First-principles data

compound, space group, system, method, mean atomic volume [A^3/atom], lab value
monoclinic WMo2Se6, Cm, under an applied pressure of 1.5 GPa, PET-OMat-S+D3(BJ) (machine-learned potential), 19.2, -
cubic InAgScY, F-43m, -, SevenNet-l3i5 (machine-learned potential), 23.9, -
Hf2Ge, I4/mcm, -1% biaxial strain in the (001) plane, DFT-HSE06, 19.1, -
orthorhombic MoW2NbSi8, Cmmm, -, r2SCAN+SOC, 13.7, -
orthorhombic RuPtZr2Si2, Pmn2_1, -, DFT-r2SCAN, 16.2, -
VPt, Pm-3m, -, PET-OMat-S (machine-learned potential), 15.1, VPt (P4/mmm): volume = 14.08 Å³/atom (diffraction)
rhombohedral Zn2HgMg2Se5, R3m, +1% [11-20] uniaxial strain, DFT-r2SCAN, 25.5, -
tetragonal Al3P2Sb, I-4m2, +1% equibiaxial strain in (001), SOGGA, 23.1, -
trigonal Au2Pt3, P-3m1, -, EAM (force field), 16.7, -
orthorhombic silica, Ibam, -2.4% [100] uniaxial strain, DFT-r2SCAN, 12.6, unstrained SiO2 (P3221): volume = 12.54 Å³/atom (diffraction)
calcium ferrite-type strontium scandate, -, -, DFT-HSE06, 12.4, -
tetragonal NiPdIrTa, I-4m2, -, DFT-HSE06, 14.1, -
V2W2C3, Imm2, -, PET-OMat-S (machine-learned potential), 10.8, -
YInSc2Te2, P4mm, -, DFT-PBEsol, 25.4, -
rhombohedral Zn2Au2Pd, R-3m, -1% equibiaxial strain in (0001), r2SCAN+D3(BJ), 15.0, -
orthorhombic H5NI2, Imm2, -, DFT (LDA), 17.6, -
InGa2Te2Se, Cm, -1.5% biaxial strain in the (001) plane, r2SCAN+D3(BJ), 30.2, -
cubic magnesium orthosilicate, Fd-3m, -1.5% [111] uniaxial strain, GAM, 9.5, unstrained Mg2SiO4 (Fd-3m): volume = 9.36 Å³/atom (diffraction)
thortveitite-type indium germanate, C2/m, -, DFT (LDA), 12.6, "volume = 12.73 Å³/atom (300 K, diffraction)"
CaCdHf2O6, Imm2, -, DFT-PBEsol, 12.6, -
cubic GeSi5N8, F-43m, -, DFT-HSE06, 8.4, -
In5Ga2P7, R3m, -, PBE0, 24.1, -
orthorhombic Sn2Si3, Imm2, under an applied pressure of 3 GPa, GFN1-xTB (tight binding), 25.0, -
tetragonal BSi2As, I-42d, +1.5% equibiaxial strain in (001), DFT-r2SCAN, 16.6, -